## HfSnS4 (Imma), (110) surface, 5.2 Å film
DFT-PBE results
mean nearest-neighbor separation: 2.411 Å
z_max − z_min of the slab's atomic positions: 3.587 Å
minimum nearest-neighbour distance: 2.380 Å

## Cd2SnO4, film with its surfaces parallel to the (010) planes, about 10 Å thick
hybrid DFT (HSE06) results
calculated band gap: 2.1 eV

## ScTaFe3Pt3 (P-4m2), under -1% of biaxial strain in the (001) plane
DFT-PBE results
a: 3.809 Å
lattice parameter c: 8.024 Å

## HgSO4 (Pmn21)
PBE+D3(BJ) results
formation energy per atom: -1.1 eV atom⁻¹
experiment: formation enthalpy -707.5 kJ/mol (298 K)

## Hf2ZrS5Te (Cm), freestanding sheet, 2 layers
DFT (LDA) results
E_vac − EF: 5.4 eV

## Ti2MoCN2 (P-6m2), S substituting for N, 1 in 8
DFT-PBE results
average DOS within approximately ±0.4 eV of the Fermi level: 0.556 states/eV per atom

## alpha-quartz SiO2 (P3221), (0001) surface, 9.1 Å film
DFT-PBEsol results
calculated direct gap Eg,dir: 3.715 eV
experiment: bulk SiO2 (P42/mnm): optical gap 8.75 eV (single crystal, 290 K, optical absorption threshold)

## SnGeS2Se2 (C2/m)
PET-MAD-S 1.6+D3(BJ) (machine-learned potential) results
bulk modulus K: 38 GPa

## Cr2V2O7 (C2/m), neutral point defect O_{i}, 33-atom cell, from the pure elements
DFT-PBE results
defect formation energy: -0.4 eV

## Nb3MoN4 (Pmm2), Sb substituting for Nb (site 3 of 3), 8.33% Sb
DFT (r2SCAN) results
a: 2.940 Å
unit cell dimension b: 5.801 Å
lattice parameter c: 5.092 Å
doped-site bond distance d_avg, averaged over the 6 nearest neighbours: 2.386 Å
volumetric strain based on volume per atom: 1.834 %

## Pt3Se4Te2 (P3m1), sheet, 2 layers
DFT-PBE results
remark: doubtful
average DOS within approximately ±0.2 eV of the Fermi level: 0.262 states/eV per atom

## hexagonal close-packed Zn, (0001)-oriented surface, 9.9 Å film
PBE+D3(BJ) results
E_vac − EF: 4.2 eV
experiment: work function 4.26 eV ((0001) face, photoelectric)

## Ge3Si3C2 (P3m1)
PBE+D3 results
average DOS within approximately ±0.4 eV of the Fermi level: 0.123 states/eV per atom

## NbS2 (P-3m1), freestanding sheet, 1 layer
PBE+D2 results
remark: doubtful: it includes the strain energy of another functional's geometry
formation energy per atom: -1.0 eV atom⁻¹

## ScZn2Te3H (P-6m2), (11-20) surface, 5.8 Å film
AM05 results
electron affinity: 4.4 eV

## SnSi5 (P3m1), Ga substituting for Si (site 1 of 5), 1 in 20
DFT-PBE results
a: 3.992 Å
lattice parameter c: 9.916 Å
doped-site bond distance d_avg, averaged over the 4 nearest neighbours: 2.477 Å
volumetric strain based on volume per atom: 0.285 %